First-principles data

IrPtS2Te2 in Cm, +1.5% biaxial strain in the (001) plane by PBE+D3(BJ) → volume 20.3 Å3/atom
Tl2FeGeTe4 in I-42m by PET-OMat-S (machine-learned potential) → volume 32.3 Å3/atom
Ga3AsSb2 in I-4m2, -2.4% uniaxial strain along [001] by MACE-MPA-0+D3(BJ) (machine-learned potential) → volume 26.5 Å3/atom
HfSn3O8 in Cmmm, at 3 GPa by CHGNet 0.3.0 (machine-learned potential) → volume 11.1 Å3/atom
In4AlPAs4 in Cm by r²SCAN → volume 26.6 Å3/atom
B2 MgAg, biaxial ε_∥ = -1.5%, (001) plane by PBE → volume 18.3 Å3/atom; vs observed: unstrained MgAg (Pm-3m): volume 18.16 Å³/atom (diffraction)
Nb2VN3 in P-3m1, at 1.5 GPa by PBEsol → volume 9.8 Å3/atom
TiSnS4 in P3m1 by MACE-MPA-0+D3(BJ) (machine-learned potential) → volume 20.6 Å3/atom